{"formula": "Co5Pd", "sg": "P-3m1, trigonal", "case": "under 5 GPa", "xc": "r2SCAN", "volume change [%]": -2.280}
{"formula": "Ge4SSeTe2", "sg": "R3m", "case": "-1.5% biaxial strain in the (0001) plane", "xc": "PBEsol", "cell volume per atom [Å³/atom]": 23.0}
{"formula": "InAl5P4Sb2", "sg": "P3m1, trigonal", "xc": "PET-MAD-S 1.6 (machine-learned potential)", "cell volume per atom [Å³/atom]": 24.0}
{"formula": "Y6Zn3AlGa2", "sg": "Immm", "case": "+3.6% uniaxial strain along [001], other dimensions held", "xc": "r2SCAN", "density of states within about 0.4 eV of the Fermi energy [states/eV per atom]": 0.573, "energy difference ΔE with respect to the unstrained lattice [meV/atom]": 11.56, "uniaxial stress (tension positive) [GPa]": 4.378}
{"formula": "MgZr4Ag", "sg": "P4/mmm, tetragonal", "xc": "LDA", "E_f [eV atom⁻¹]": -0.07}
{"formula": "ordered Mg0.8Cd0.2Te", "sg": "R3m, rhombohedral", "xc": "r2SCAN", "cell volume per atom [Å³/atom]": 34.1}
{"formula": "GaAl2BN4", "sg": "I-42m", "xc": "LC-ωPBE", "calculated min. direct gap [eV]": 9.493}
{"formula": "HgBeS2", "sg": "Cm", "xc": "BEEF-vdW", "E_f [eV atom⁻¹]": -0.51}
{"formula": "Cs3SeO4F", "sg": "P-43m, cubic", "case": "with the lattice vectors of Cs3TeO4F", "xc": "HSE06", "calculated bandgap energy [eV]": 5.71}
{"formula": "antiperovskite Ca3SnO", "sg": "Pm-3m", "case": "+0.75% biaxial strain in the (111) plane", "xc": "HSE06", "calculated bandgap energy [eV]": 0.41}
{"formula": "Sb2O2S", "sg": "Pnnm, orthorhombic", "xc": "LDA", "remark": "doubtful: it relaxed to a cell whose proportions differ from the given one's by over 8%", "E_f [eV atom⁻¹]": -0.97}
{"formula": "SrLaAuSTe2", "sg": "Cmcm, orthorhombic", "xc": "WC", "calculated min. direct gap [eV]": 0.702}
{"formula": "CGe2Si2", "sg": "Imm2, orthorhombic", "xc": "LDA", "cell volume per atom [Å³/atom]": 16.2}
{"formula": "AuCu2Sn", "sg": "Amm2, orthorhombic", "xc": "HSE06", "density of states within about 0.2 eV of the Fermi energy [states/eV per atom]": 0.220}
{"formula": "ordered Sn0.8Ge0.2Te", "sg": "I4, tetragonal", "xc": "r2SCAN", "lowest q = 0 optical phonon frequency ν_opt (minus sign if imaginary) [1/cm]": -32.91}
{"formula": "BaCu2Ga", "sg": "R-3m, rhombohedral", "xc": "PBEsol", "ρ0λ within the basal plane [10⁻¹⁶ Ω m²]": 10.89, "c-axis resistivity scaling figure of merit (ρ0λ) [10⁻¹⁶ Ω m²]": 36.67}
{"formula": "La4S2TeSeH4", "sg": "C2/m", "xc": "DD-r²SCANH", "calculated bandgap energy [eV]": 3.10}
{"formula": "BaCd2F6", "sg": "Immm", "xc": "r2SCAN", "calculated min. direct gap [eV]": 4.493}
{"formula": "LaAuOS", "sg": "Cmme, orthorhombic", "xc": "PBEsol", "remark": "without LO-TO splitting", "highest optical phonon frequency at Γ [1/cm]": 443}
{"formula": "GaAl3PAs3", "sg": "Pm, monoclinic", "xc": "PET-OMAD-S (machine-learned potential)", "Voigt–Reuss–Hill shear modulus [GPa]": 37.39, "VRH Young's modulus [GPa]": 95.16, "Hill-averaged Poisson ratio": 0.273, "HV (empirical estimate) [GPa]": 5.646, "polycrystalline longitudinal elastic wave velocity vl [km s⁻¹]": 5.610, "isotropic aggregate VS [km s⁻¹]": 3.137}
{"formula": "Cd2HgCu2S5", "sg": "R3m", "xc": "GAM", "cell volume per atom [Å³/atom]": 23.8}
{"formula": "rhombohedral BS", "xc": "SG4", "calculated bandgap energy [eV]": 1.78, "expt.": "band gap 3.1 eV (rhombohedral layered r-BS, powder, 300 K, UV-visible absorption spectroscopy)"}
{"formula": "PdAuZn10", "sg": "C2/m", "xc": "HSE06", "cell volume per atom [Å³/atom]": 14.7}
{"formula": "InGa3N3Sb", "sg": "Pm", "xc": "PET-OMat-S (machine-learned potential)", "lowest q = 0 optical phonon frequency ν_opt (minus sign if imaginary) [1/cm]": 63.86}
{"formula": "KHI2", "sg": "I4/mcm", "case": "+3% biaxial strain in the (001) plane", "xc": "r²SCAN+D3(BJ)-ATM", "average high-frequency dielectric constant": 3.235, "n_avg (long-wavelength limit, mean over directions)": 1.799, "birefringence (ne − no)": -0.248}
{"formula": "BaHBrCl", "sg": "Pm", "case": "+1% biaxial strain in the (001) plane", "xc": "r2SCAN", "lowest q = 0 optical phonon frequency ν_opt (minus sign if imaginary) [1/cm]": 45.93, "average high-frequency dielectric constant": 2.969, "n_avg (long-wavelength limit, mean over directions)": 1.723}
{"formula": "MgPb2Se3", "sg": "P-3m1, trigonal", "xc": "HSE06", "cell volume per atom [Å³/atom]": 26.4}
{"formula": "HfTaNbC3", "sg": "I4mm, tetragonal", "xc": "PBEsol+DMFT", "largest local d moment surviving at long times in the paramagnet [μB]": 0.000, "maximum short-time (τ = 0) d-shell moment [μB]": 1.651, "QP mass enhancement": 1.026}
{"formula": "Al3NP2", "sg": "Imm2", "xc": "vdW-DF2", "calculated min. direct gap [eV]": 1.017}
{"formula": "alpha-AgGaO2", "sg": "R-3m, rhombohedral", "xc": "r²SCAN+D4", "cell volume per atom [Å³/atom]": 11.9, "expt.": "AgGaO2 (Pna21): volume 13.59 Å³/atom (293 K, diffraction)"}
{"formula": "PtTe", "sg": "R-3m, rhombohedral", "xc": "optB88-vdW", "lowest q = 0 optical phonon frequency ν_opt (minus sign if imaginary) [1/cm]": 84.80}
{"formula": "HfNiP", "sg": "P-6m2, hexagonal", "case": "-1.2% (0001) biaxial strain", "xc": "r²SCAN-L", "density of states within about 0.2 eV of the Fermi energy [states/eV per atom]": 0.532, "⟨vF⟩ [10⁵ m/s]": 4.267, "energy difference ΔE with respect to the unstrained lattice [meV/atom]": 5.512, "average of the two in-plane principal stresses (tension taken as positive) [GPa]": -4.954}